{"formula": "Eu2Rh4Pt3In16", "sg": "Cmmm, no. 65", "xc": "PBE+U", "atomic volume [Å³ per atom]": 22.6}
{"formula": "moncheite (PtTe2)", "xc": "optB88-vdW", "atomic volume [Å³ per atom]": 27.0, "measured": "volume 24.43 Å³/atom (diffraction)"}
{"formula": "ordered PbZrS0.5Se2.5", "sg": "Amm2, no. 38", "xc": "DFT (PBE)", "atomic volume [Å³ per atom]": 31.9}
{"formula": "Y2ScAlO6", "sg": "P4/mmm", "xc": "DFT (PBEsol)", "atomic volume [Å³ per atom]": 11.3}
{"formula": "ordered W0.5Mo0.5N", "sg": "P-3m1, no. 164", "xc": "PET-OMAD-S (machine-learned potential)", "atomic volume [Å³ per atom]": 9.9}
{"formula": "Nb2RuCu", "sg": "P4mm, no. 99", "xc": "DFT (PBEsol)", "atomic volume [Å³ per atom]": 15.1}
{"formula": "In4GaAlP6", "sg": "Cm, no. 8", "case": "ε_[100] = -1.5%, uniaxial", "xc": "PET-MAD-S 1.6 (machine-learned potential)", "atomic volume [Å³ per atom]": 23.7}
{"formula": "SnSi2", "sg": "P-3m1, no. 164", "xc": "DFT-LDA", "atomic volume [Å³ per atom]": 23.4}
{"formula": "CrNbC2", "sg": "P4/mmm, no. 123", "xc": "PET-OMat-S (machine-learned potential)", "atomic volume [Å³ per atom]": 10.3}
{"formula": "AlB2", "sg": "P6/mmm, no. 191", "xc": "DFT (PBEsol)", "atomic volume [Å³ per atom]": 8.5}
{"formula": "kotulskite (PdTe)", "xc": "LAK", "atomic volume [Å³ per atom]": 23.3, "measured": "volume 21.17 Å³/atom (diffraction)"}
{"formula": "MgCdZnO3", "sg": "P3m1, no. 156", "xc": "DFT (PBEsol)", "atomic volume [Å³ per atom]": 13.2}
{"formula": "CuAlC2O6", "sg": "R-3, no. 148", "case": "-1.5% equibiaxial strain in (0001)", "xc": "MACE-MPA-0 (machine-learned potential)", "atomic volume [Å³ per atom]": 9.6}
{"formula": "Ti7Nb2", "sg": "P-6m2, no. 187", "xc": "PET-MAD-S 1.6 (machine-learned potential)", "atomic volume [Å³ per atom]": 17.5}
{"formula": "Hf2NbMoN4", "sg": "P3m1", "case": "+0.8% biaxial strain in the (0001) plane", "xc": "PET-OMat-S (machine-learned potential)", "atomic volume [Å³ per atom]": 11.5}
{"formula": "ilmenite-type MnNiO3", "sg": "R-3, no. 148", "xc": "SevenNet-0 (machine-learned potential)", "atomic volume [Å³ per atom]": 9.9}